Computed values

formula  space group  system  method  remark  result  experiment
MnBe<sub>2</sub>  #194  (0001) plane strained biaxially by +1.6%  DFT-PBEsol  -  unit cell dimension a 4.192 Å; cell length c 6.674 Å; crystallographic density D<sub>x</sub> 4.771 g cm⁻³; ⟨d<sub>NN</sub>⟩ 2.164 Å; shortest bond length from Mn to its first coordination sphere 2.391 Å; longest Mn–X distance (X = first-shell neighbor) 2.557 Å  unstrained MnBe2 (MgZn2 type (C14), P63/mmc): a = 4.24, c = 6.924 Å; unstrained MnBe2 (P63/mmc): density = 4.494 g/cm³ (X-ray density)
ZrTa<sub>2</sub>N<sub>3</sub>  #174  -  DFT-PBE  -  formation energy -1.3 eV/atom  -
CsRbBi2F8  P2/m  -1% biaxial strain in the (010) plane  DFT-PBEsol  -  strain energy 0.897 meV atom⁻¹; half-trace of the in-plane stress tensor (compression negative) -0.740 GPa  -
AlIn<sub>3</sub>Sc<sub>2</sub>N<sub>6</sub>  #8  (001)-plane biaxial strain: -3.6%, cell clamped out of plane  MACE-MPA-0 (machine-learned potential)  -  strain energy 46.97 meV atom⁻¹; half-trace of the in-plane stress tensor (compression negative) -19.95 GPa  -
FeCo  P-6m2  on the lattice of TiCo  vdW-DF-C09  doubtful  magnetic moment 2.2 μ_B/atom  unstrained FeCo (CsCl type (B2), Pm-3m): saturation moment per atom = 2.35 μB (atomically ordered)
HfZr2NbO8  Pmm2  +3% uniaxial strain along [100]  DFT-PBE  doubtful  DOS near E<sub>F</sub> (about ±0.4 eV) 0.257 states/eV per atom  -
ZnCu<sub>2</sub>Ni  #123  at 4.5 gigapascals  DFT-PBEsol  -  unit cell dimension a 3.513 Å; cell length c 3.615 Å; crystallographic density D<sub>x</sub> 9.349 g cm⁻³; ⟨d<sub>NN</sub>⟩ 2.484 Å; shortest bond length from Zn to its first coordination sphere 2.484 Å; longest Zn–X distance (X = first-shell neighbor) 2.520 Å  ZnCu2Ni (P4/mmm) at ambient pressure: a = 3.635, c = 3.635 Å
MnRh  Pm-3m  +2% biaxial strain in the (001) plane  DFT-PBE  -  DOS near E<sub>F</sub> (about ±0.2 eV) 0.795 states/eV per atom; spin polarization near the Fermi level 78.32 %; max. atomic spin moment m<sub>s</sub> 3.431 μB; strain energy 9.247 meV atom⁻¹; half-trace of the in-plane stress tensor (compression negative) 4.790 GPa  unstrained MnRh (tetragonal CuAu (L1_0) type, P4/mmm): ordered moment = 2.3 μB (for Mn, 77 K, neutron diffraction)
Sc4InN5  I4/mmm  -  mBJ  doubtful  orientationally averaged effective hole mass (harmonic average) 0.429 mₑ  -
antiperovskite PbCa<sub>3</sub>O  #221  +1% [110] uniaxial strain  r²SCAN+rVV10  -  volume 23 Å³/atom  unstrained PbCa3O (Pm-3m): volume = 22.77 Å³/atom (diffraction)
ordered Cd<sub>0.75</sub>Zn<sub>0.25</sub>S  #6  -  DFT-PBEsol  -  unit cell dimension a 7.010 Å; cell length b 4.022 Å; cell length c 13.41 Å; crystallographic density D<sub>x</sub> 4.729 g cm⁻³; ⟨d<sub>NN</sub>⟩ 2.434 Å; interaxial angle β in the conventional cell 99.68 degrees  -
cubic dititanium carbide  -  (001) plane strained biaxially by -3%  DFT-PBE  -  DOS near E<sub>F</sub> (about ±0.4 eV) 0.561 states/eV per atom; strain energy 15.75 meV atom⁻¹; half-trace of the in-plane stress tensor (compression negative) -6.363 GPa  -
PbSiGe<sub>2</sub>  #1  ordered P1 structure with 58% unlike-atom pairs  DFT-r2SCAN  -  volume 26 Å³/atom  -
InSbSe<sub>2</sub>Te  -  sheet, at the lattice parameters of BiSbSe<sub>2</sub>Te  PET-OMat-S+D3(BJ) (machine-learned potential)  without LO-TO splitting  top zone-centre optical mode 182 1/cm  -
NbP (niobium monophosphide)  #109  (001)-plane biaxial strain: +1.6%, cell clamped out of plane  DFT-PBE  -  theoretical VBM–CBM gap 0.0 eV  unstrained NbP (non-centrosymmetric tetragonal, I41md): band gap = 0 eV (metallic, no gap)
Li<sub>3</sub>GeC<sub>2</sub>  #44  -  DFT-PBEsol  -  conduction-band effective mass 0.80 mₑ  -
ordered In<sub>0.5</sub>Al<sub>0.5</sub>N  #156  -  CHGNet 0.3.0+D3(BJ) (machine-learned potential)  without LO-TO splitting  top zone-centre optical mode 666 1/cm  -
Na2Sb2TeSe3  Pm  -3% biaxial strain in the (001) plane  DFT-PBEsol  doubtful  static dielectric constant κ 43  -
L1₁-ordered CuPt  -  -  DFT-PBEsol  -  DOS near E<sub>F</sub> (about ±0.2 eV) 0.419 states/eV per atom; Fermi velocity averaged over the Fermi surface 7.490 10⁵ m/s; free-carrier plasma energy averaged over all directions 7.080 eV; Drude plasma frequency for light polarized in the basal plane 7.944 eV; Drude plasma energy ħω_p along the c axis 4.914 eV; product of resistivity and electron mean free path, averaged over directions 7.993 10⁻¹⁶ Ω m²  -
Al<sub>3</sub>Rh  #123  -  DFT-PBE  -  DOS near E<sub>F</sub> (about ±0.2 eV) 0.404 states/eV per atom; Fermi velocity averaged over the Fermi surface 7.337 10⁵ m/s  -
TiRuSr<sub>2</sub>O<sub>6</sub>  #123  at 8 gigapascals  DFT-PBE  -  unit cell dimension a 3.878 Å; cell length c 7.830 Å; crystallographic density D<sub>x</sub> 5.925 g cm⁻³; ⟨d<sub>NN</sub>⟩ 2.093 Å; Ti-site bond length averaged over the 6 nearest neighbours 1.935 Å  -
zinc-blende CdSe  F-43m  -  vdW-DF-cx  -  volume 28 Å³/atom  CdSe (P63mc): volume = 28.05 Å³/atom (diffraction)
Sn<sub>3</sub>In<sub>3</sub>ZrCa  #99  -  SCAN  -  DOS near E<sub>F</sub> (about ±0.2 eV) 0.405 states/eV per atom  -
TlMnF<sub>3</sub> (thallium manganese trifluoride)  #221  -  DFT-PBE  -  theoretical VBM–CBM gap 2.0 eV  -
AgAuPd<sub>2</sub>  #12  at 15 gigapascals  DFT-PBE  -  total DOS at the Fermi energy 0.527 states/eV per atom; Fermi velocity averaged over the Fermi surface 5.703 10⁵ m/s  -
Ru<sub>2</sub>B<sub>3</sub>  #194  -  PET-OMat-S (machine-learned potential)  -  volume 9 Å³/atom  volume = 9.36 Å³/atom (diffraction)
γ-germanium(IV) nitride  #227  -  SevenNet-l3i5 (machine-learned potential)  -  incompressibility 217 GPa  bulk modulus = 254 GPa (room-temperature compression curve)
In<sub>6</sub>P<sub>5</sub>As  #8  -2% [001] uniaxial strain  GFN1-xTB (tight binding)  -  strain energy 2.184 meV atom⁻¹; axial stress under uniaxial loading (tensile positive) -1.306 GPa  -
Gd<sub>2</sub>ErLi<sub>20</sub>As<sub>6</sub>  #225  -  PBE+U  -  unit cell dimension a 12.93 Å  -
GeHf<sub>3</sub>O<sub>8</sub>  #5  -  DFT-HSE06  -  theoretical VBM–CBM gap 6.0 eV  -
NiCoGeSi  #6  -  PET-OMat-S (machine-learned potential)  -  min. optical phonon freq. at Γ (imag. as negative) 83.40 1/cm  -
K3Fe2Cl7  I4/mmm  -  DFT-PBE  doubtful  DOS near E<sub>F</sub> (about ±0.4 eV) 0.548 states/eV per atom; spin polarization near the Fermi level -99.39 %  -